Calculated properties

compound & symmetry & case & functional & remark & result & experimental value \\
\hline
ZnO (zinc oxide) & - & - & r2SCAN meta-GGA & - & hole effective mass (harmonic mean over directions) 0.553 m_0 & hole mass = 0.59 m_e (overall value) \\
zircon-type lutetium orthovanadate & No. 141 & - & r2SCAN meta-GGA & - & hole effective mass (harmonic mean over directions) 6.862 m_0 & - \\
orthorhombic PbGe3O8 & No. 71 & - & DFT (PBEsol) & - & hole effective mass (harmonic mean over directions) 1.380 m_0; Hill shear modulus 81.68 GPa; E_VRH 214.6 GPa; highest phonon frequency at q = 0 for the cell used in the calculation 786.8 cm-1; mixing energy relative to PbO2 and GeO2 in the P42/mnm structure 87.83 meV per atom; Voigt-Reuss-Hill Poisson ratio ν_VRH 0.314 & - \\
antifluorite sodium oxide & - & -3% [001] uniaxial strain, lateral dimensions fixed & LAK & doubtful & hole effective mass (harmonic mean over directions) 1.721 m_0 & - \\
rhombohedral NaInO2 (sodium indate) & No. 166 & +0.5% [0001] uniaxial strain & mBJ & doubtful & hole effective mass (harmonic mean over directions) 1.865 m_0 & - \\
C & Fd-3m & - & DFT (PBEsol) & - & hole effective mass (harmonic mean over directions) 0.341 m_0 & hole mass = 0.75 m_e (diamond, 300 K, density-of-states) \\
tetragonal ordered MgS0.5Te0.5 & No. 115 & - & DFT (PBEsol) & - & hole effective mass (harmonic mean over directions) 0.578 m_0; Hill shear modulus 14.08 GPa; E_VRH 38.27 GPa; stiffness matrix element C11 71.49 GPa; stiffness matrix element C12 28.39 GPa & - \\
rhombohedral B2AsSb & No. 160 & +3% [0001] uniaxial strain & r2SCAN meta-GGA & - & hole effective mass (harmonic mean over directions) 0.217 m_0; E_strain 12.11 meV per atom; uniaxial stress (tension positive) 7.995 GPa & - \\
hexagonal PbS (lead sulfide) & No. 194 & - & vdW-DF-cx & - & hole effective mass (harmonic mean over directions) 0.269 m_0 & PbS (Fm-3m): hole mass = 0.1 m_e (approximate) \\
rock-salt barium sulfide & No. 225 & (001) biaxial strain, ε = +1% & GLLB-SC & - & hole effective mass (harmonic mean over directions) 0.677 m_0 & - \\
tetragonal GaSc2N3 & No. 139 & - & LDA (VWN) & - & hole effective mass (harmonic mean over directions) 0.343 m_0 & - \\
InP (indium phosphide) & - & - & DFT (PBEsol) & - & hole effective mass (harmonic mean over directions) 0.111 m_0; Hill shear modulus 32.27 GPa; E_VRH 83.45 GPa; stiffness matrix element C11 94.87 GPa; stiffness matrix element C12 53.21 GPa & hole mass = 0.4 m_e (averaged), shear modulus = 34.3 GPa (isotropic average of measured elastic constants), Young's modulus = 89 GPa, C11 = 101.1 GPa (zincblende, 300 K), C12 = 57.6 GPa (cubic ZnS structure) \\
zinc-blende Si0.5Ge0.5 & - & - & GFN1-xTB (tight binding) & - & hole effective mass (harmonic mean over directions) 0.209 m_0 & - \\
orthorhombic Al3P2As & No. 44 & - & DFT (PBEsol) & - & hole effective mass (harmonic mean over directions) 0.355 m_0; Hill shear modulus 43.65 GPa; E_VRH 111.2 GPa; Voigt-Reuss-Hill Poisson ratio ν_VRH 0.274; hardness (Vickers, empirical estimate) 6.592 GPa & - \\
tetragonal AlGa2InP4 & No. 115 & - & PBE+D4 & - & hole effective mass (harmonic mean over directions) 0.231 m_0 & - \\
cubic ordered CuI0.75Cl0.25 & No. 215 & - & GFN1-xTB (tight binding) & - & hole effective mass (harmonic mean over directions) 1.100 m_0; mixing energy relative to CuI and CuCl in the F-43m structure 17.68 meV per atom & - \\
cubic ZnCsCl3 & No. 221 & - & PBEsol+D3 & - & hole effective mass (harmonic mean over directions) 1.203 m_0; Hill shear modulus 23.82 GPa; E_VRH 60.61 GPa; stiffness matrix element C11 69.80 GPa; stiffness matrix element C12 31.65 GPa & - \\
rhombohedral ordered GeS0.5Te0.5 & No. 160 & (0001) biaxial strain, ε = -0.75% & rev-vdW-DF2 & - & hole effective mass (harmonic mean over directions) 0.223 m_0; Hill shear modulus 27.62 GPa; E_VRH 67.71 GPa; stiffness matrix element C11 103.1 GPa; stiffness matrix element C12 28.81 GPa & - \\
AlN (aluminum nitride) & - & (0001) biaxial strain, ε = +2% & LAK & - & hole effective mass (harmonic mean over directions) 0.696 m_0; E_strain 12.05 meV per atom; mean in-plane normal stress in the tension-positive convention 9.252 GPa & - \\
ZnTe (zinc telluride) & - & under an applied pressure of 0.5 GPa & GLLB-SC & - & hole effective mass (harmonic mean over directions) 0.214 m_0 & ZnTe (F-43m) at ambient pressure: hole mass = 0.6 m_e (300 K) \\
rutile germanium dioxide & No. 136 & - & r2SCAN+D3(BJ) & - & hole effective mass (harmonic mean over directions) 1.286 m_0 & - \\
tetragonal Al2GaP3 & No. 119 & +1.6% [001] uniaxial strain, lateral dimensions fixed & DFT-LDA & - & hole effective mass (harmonic mean over directions) 0.299 m_0; E_strain 2.131 meV per atom; uniaxial stress (tension positive) 2.126 GPa & - \\
cubic boron nitride & - & - & GFN1-xTB (tight binding) & - & hole effective mass (harmonic mean over directions) 0.743 m_0 & - \\
rock-salt magnesium sulfide & No. 225 & under an applied pressure of 15 GPa & DFT (PBE) & - & hole effective mass (harmonic mean over directions) 0.498 m_0; Hill shear modulus 76.26 GPa; E_VRH 191.5 GPa; stiffness matrix element C11 267.7 GPa; stiffness matrix element C12 62.24 GPa & - \\